Calculated properties

Within r2SCAN0, SnPdSi22O48 (C2/m, no. 12) is found to have a calculated bandgap of 4.68 eV. Within r²SCAN, Al7Cu17Zr6 (Fm-3m, no. 225) is found to have a B_0 of 141 GPa. CdMg4O5 (C2/m, no. 12) was studied in r²SCAN, where its E_form equals -2.57 eV atom⁻¹. Zn7Hf3Sr2 (R-3m, no. 166) was studied in r2SCAN+rVV10, where its volume per atom equals 22.3 Å³/atom. a (101)-oriented InCuNd2S5 surface (Pnma, no. 62) was studied in r²SCAN, where its E_surf equals 0.70 J m-2. Hf15CaO31 (P1, no. 1) was studied in r²SCAN, where its shear modulus equals 80 GPa and its tensile modulus equals 210 GPa. Ag3Zr (I4/mmm, no. 139) was studied in r²SCAN, where its ρ_calc equals 9.38 g/cm3, its ΔE vs. competing phases equals 78 meV atom⁻¹, its E_coh equals 3.56 eV atom⁻¹ and its DOS at the Fermi level equals 0.63 per eV per atom. Al7In3Sb10 (C222, no. 21) was studied in r2SCAN+rVV10, where its ΔE vs. competing phases equals 2 meV atom⁻¹. Within r2SCAN+rVV10, LiGaSe2 (P3m1) is found to have a calculated bandgap of 0.48 eV. Measurements on LiGaSe2 (Pna21) find a band gap of 3.66 eV (at 80 K, from the optical absorption edge, on a single crystal). Within r²SCAN, SnGe7 (P-43m, no. 215) is found to have a shear modulus of 48 GPa and a tensile modulus of 116 GPa. Hf12PbGe4C6Bi (P-6, no. 174) was studied in r²SCAN, where its net magnetization equals 0.00 μB/atom. Within r2SCAN+rVV10, NaLaCuH5 (Ama2) is found to have a net magnetization of 0.00 μB/atom. Within r²SCAN, a (010)-oriented Ti2ScZn6O4N5 surface (Cmc21, no. 36) (remark: on (010), C next to Sc, H to O) is found to have a r2SCAN dissociative adsorption energy of CH4 (adjacent fragments) of 0.27 eV. Sn8Sr8HF31 (P1, no. 1) was studied in r2SCAN+rVV10, where its shear modulus equals 9 GPa and its tensile modulus equals 24 GPa. Within r2SCAN+rVV10, AlGaS3 (Cmc21, no. 36) is found to have an interlayer sliding barrier of 3.61 meV/Å² and a sliding energy barrier (higher value if there are two interlayer gaps) of 3.61 meV/Å². Within HSE, BeRb2O2 (P21/c, no. 14) is found to have a calculated bandgap of 4.00 eV. Within r²SCAN, Fe4Co5Ge2 (P-4m2) (elements: metals) is found to have a lowest formation energy of an A_B + B_A antisite defect pair of 0.76 eV. Within r²SCAN, rubidium auride (RbAu) (P63/mmc, no. 194) is found to have a ρ_calc of 4.45 g/cm3, a ΔE vs. competing phases of 156 meV atom⁻¹ and an E_coh of 2.26 eV atom⁻¹. Measurements on RbAu (CsCl type, Pm-3m) find a density of 6.78 g/cm³. Within DD-r2SCANH with spin-orbit coupling, LiSr3AlSb2Se2 (P21/c) is found to have a difference between the lowest direct and fundamental band gaps (E_dir − E_g) in DD-r2SCANH of 0.08 eV. CuTa26C27 (Fm-3m, no. 225) (treated as non-magnetic) was studied in r²SCAN, where its calculated bandgap equals 0.00 eV. Zn2LiBS4 (I-4, no. 82) was studied in HSE, where its E_form equals -0.89 eV atom⁻¹. TiMg6O8 (C2/m, no. 12) was studied in HSE06 (on a learned potential's structures, which DFT didn't relax again where its forces were small, with any size correction from that potential's own relaxations, and in HSE06's lattice), where its E_m (Cu_i, lowest-barrier path, HSE06) equals 0.31 eV. Hf5Te3 (P63/mcm, no. 193) was studied in r²SCAN, where its ρ_calc equals 12.19 g/cm3, its ΔE vs. competing phases equals 359 meV atom⁻¹, its E_coh equals 5.12 eV atom⁻¹ and its DOS at the Fermi level equals 0.49 per eV per atom. Within r²SCAN, Ca5Y4Ge10 (Amm2) is found to have a ρ_calc of 4.79 g/cm3, a ΔE vs. competing phases of 35 meV atom⁻¹, an E_coh of 4.24 eV atom⁻¹ and a DOS at the Fermi level of 0.45 per eV per atom. Within r²SCAN, PdMgTb (P-62m, no. 189) is found to have a ρ_calc of 7.42 g/cm3, a ΔE vs. competing phases of -14 meV atom⁻¹ and a DOS at the Fermi level of 0.80 per eV per atom. La4GeN3 (P21/m, no. 11) was studied in r²SCAN, where its B_0 equals 93 GPa. Within r²SCAN, ScHf5S8 (C2/m) is found to have a B_0 of 103 GPa. LiZr3Ga2N (Fd-3m) was studied in r²SCAN, where its E_form equals -0.91 eV atom⁻¹. Within r²SCAN, Zr3TlN5 (Cmcm, no. 63) is found to have an E_form of -1.11 eV atom⁻¹. Na4KCs2SbTe2 (I4/mmm, no. 139) was studied in HSE06+D3, where its volume per atom equals 32.8 Å³/atom. Within r²SCAN, a (110)-oriented SnZn3Cu2Ni2 surface (I-42d, no. 122) is found to have a ΔE_ads of undissociated H2 at the r²SCAN level of -0.25 eV. Within r²SCAN, In2IrCa (Pnma, no. 62) is found to have a shear modulus of 37 GPa and a tensile modulus of 97 GPa.